{"compound": "AlN", "system": "at 2.5 gigapascals", "method": "DFT (PBEsol)", "volume [Å³/atom]": 10.4, "expt.": "AlN (P63mc) at ambient pressure: volume = 10.43 Å³/atom (diffraction)"}